Calculated properties

vdW-DF-cx run on CuSiO3·H2O (R-3) finished: local spin moment on Cu = 0.60 μ_B
B3LYP run on CuB2O4 (copper metaborate) (I-42d) finished: local spin moment on Cu = 0.74 μ_B
AM05 run on CuSO4 (Pnma) finished: local spin moment on Cu = 0.52 μ_B; vs experiment: ordered moment 0.8 μB (CuSO4 type, for Cu, neutron diffraction)
LDA run on Cu3Ba2O4Cl2 (I4/mmm) finished: local spin moment on Cu = 0.34 μ_B; vs experiment: ordered moment 0.61 μB (for Cu, 5 K, neutron powder diffraction)
optB88-vdW run on haydeeite (Cu3MgO6H6Cl2) finished: local spin moment on Cu = 0.63 μ_B
PBE0 run on CuSO4·5H2O (P-1) finished: local spin moment on Cu = 0.82 μ_B
RPBE run on Cu4O3 (copper oxide) (I41/amd) finished: local spin moment on Cu = 0.43 μ_B; vs experiment: ordered moment 0.46 μB (for Cu, on Cu²⁺, the only magnetic site, by neutron diffraction, on a natural single crystal)
r2SCANh run on CuBaB2O5 (C2) finished: local spin moment on Cu = 0.72 μ_B
revPBE run on CaCuP2O7 (P21/c) finished: local spin moment on Cu = 0.65 μ_B
B3LYP run on copper aluminate spinel finished: local spin moment on Cu = 0.75 μ_B
LDA run on brown phase CuNd2BaO5 (remark: 4f moments left out) finished: local spin moment on Cu = 0.53 μ_B
vdW-DF3-opt2 run on Rb2CuCl4 (Cmce) finished: local spin moment on Cu = 0.42 μ_B